Computed values

Within r²SCAN, AlIn3As2Sb2 (P-4m2, No. 115) (uniaxially strained by +3.6% along [100]) is found to have a volume of 30 Å³ per atom.
Ag2Ba3P4 (C2/m, No. 12) was studied in HSE, where its volume equals 25 Å³ per atom.
NiPrO2 (P4/mmm, No. 123) was studied in CHGNet 0.3.0 (machine-learned potential), where its volume equals 13 Å³ per atom.
Within HSE, Pb2NaLiCl6 (R3, No. 146) (R3 chemical order, 38% hetero-pairs) is found to have a volume of 28 Å³ per atom.
Fe5RhNi2 (I4/mmm) was studied in GGA-PBEsol, where its volume equals 11 Å³ per atom.
Within MACE-MPA-0 (machine-learned potential), CrLiO2 (C2/m, No. 12) ((001)-plane biaxial strain: -1.5%) (remark: doubtful) is found to have a volume of 9 Å³ per atom. As measured, unstrained CrLiO2 (R-3m) has a volume of 8.76 Å³/atom (diffraction).
Within r²SCAN, Co7Ni2 (Immm, No. 71) ((100)-plane biaxial strain: +2%) is found to have a volume of 11 Å³ per atom.
Mn2LaSi2C (P4/mmm, No. 123) (without spin polarization) was studied in BLYP, where its volume equals 15 Å³ per atom.
ZrSn2S4Se2 (C2/m) was studied in r²SCAN+D3(BJ), where its volume equals 24 Å³ per atom.
Within HSE06+D3, CBrN (Pmmn) (+0.8% biaxial strain in the (010) plane) is found to have a volume of 24 Å³ per atom.
B19 AuTi martensite (under 10 GPa pressure) was studied in EAM (force field), where its volume equals 17 Å³ per atom. When AuTi (Pm-3m) at ambient pressure is measured, the volume is 17.23 Å³/atom (diffraction).
Within PBE+U, Co3Rb2CsF9 (C2, No. 5) is found to have a volume of 17 Å³ per atom.
ZnNi3O7 (R-3, No. 148) ((0001)-plane biaxial strain: -1%) was studied in PET-MAD-S 1.6 (machine-learned potential), where its volume equals 10 Å³ per atom.
beta-InSe (P63/mmc, No. 194) (uniaxially strained by +2% along [0001]) was studied in HSE06+D3, where its volume equals 31 Å³ per atom.
Al3Rh2Fe (P4/mmm, No. 123) was studied in MACE-MPA-0 (machine-learned potential), where its volume equals 13 Å³ per atom.
Within AM05, La2BaO2 (I4/mmm, No. 139) ((110)-plane biaxial strain: +2%) (remark: doubtful: it relaxed to a cell whose proportions differ from the given one's by over 8%) is found to have a volume of 33 Å³ per atom.
Cd2Mg2Cs4Sb3As (Fmm2, No. 42) (under 0.5 GPa pressure) was studied in r²SCAN, where its volume equals 35 Å³ per atom.
TiAl2 (Cmmm) was studied in SevenNet-0 (machine-learned potential), where its volume equals 16 Å³ per atom. Measurements on it find a volume of 16.09 Å³/atom (diffraction).
Within PET-OMAD-S (machine-learned potential), ZnHgSeTe (Cc, No. 9) is found to have a volume of 28 Å³ per atom.
PdNiCo3Fe5 (Cm, No. 8) was studied in EAM (force field), where its volume equals 12 Å³ per atom.
Within HSE12s, RuTiSi (Pnma, No. 62) (uniaxially strained by +2% along [010]) is found to have a volume of 14 Å³ per atom. Experimentally, unstrained RuTiSi (Ima2) has a volume of 14.16 Å³/atom (diffraction).
Within PET-MAD-S 1.6 (machine-learned potential), LaBaS2Cl (P4/nmm, No. 129) is found to have a volume of 29 Å³ per atom.
Ni3Co3FeMn (P4mm, No. 99) ((001)-plane biaxial strain: +2.4%) was studied in PET-OMat-S (machine-learned potential), where its volume equals 11 Å³ per atom.
CuCo (Pm-3m, No. 221) was studied in MS-B86bl, where its volume equals 11 Å³ per atom.
Within HSE, PtLaSbO6 (P312, No. 149) is found to have a volume of 14 Å³ per atom.
Within PET-OMat-S (machine-learned potential), In4Au5Ni (C2/m, No. 12) is found to have a volume of 21 Å³ per atom.
Al3Cu2Pd (P4/mmm, No. 123) ((001)-plane biaxial strain: -0.8%) was studied in GGA-PBEsol, where its volume equals 13 Å³ per atom.
Within PET-OMat-S (machine-learned potential), Cu2Ag2Co (I4/mmm, No. 139) ((001)-plane biaxial strain: -1%) is found to have a volume of 14 Å³ per atom.
MgTaRh2 (P4/mmm) was studied in SevenNet-0 (machine-learned potential) (remark: doubtful: it relaxed to a cell whose proportions differ from the given one's by over 8%), where its volume equals 16 Å³ per atom.
Within GGA-PBEsol, Cr5Au3 (P4/mmm) (remark: doubtful) is found to have a volume of 14 Å³ per atom.
SnRb2H5F (I4mm, No. 107) was studied in HSE, where its volume equals 18 Å³ per atom.
Sr2Mn3Sb2O2 (I4/mmm) (spins alternating (100) planes) was studied in r²SCAN, where its volume equals 20 Å³ per atom.